Computed values

crystal, space group, system, method, result, experiment
intermetallic Co2Pt5Ni3, #12, -, DFT (PBEsol), unit cell dimension a 8.149 Å; cell length b 3.783 Å; unit cell dimension c 8.376 Å; ρ 16.34 g/cm^3; average nearest-neighbor distance ⟨d_NN⟩ 2.605 Å; β (conventional cell) 92.22 °, -
palladium diselenide, #205, "W_Pd, substituted fraction x = 1/8", r2SCAN meta-GGA, unit cell dimension a 6.215 Å; ⟨d⟩ from the doped site to its 6 NNs 2.509 Å; volume change per atom -1.050 %, -
Hf3Te2 (hafnium telluride), #139, -, r2SCAN+D3(BJ), unit cell dimension a 3.682 Å; unit cell dimension c 18.21 Å, "a = 3.684, c = 17.901 Å (cell quoted from ICSD entry 75936)"
YGaAl2N4, Pm, -, HSE06 hybrid DFT, unit cell dimension a 5.248 Å; cell length b 3.284 Å; unit cell dimension c 5.751 Å, -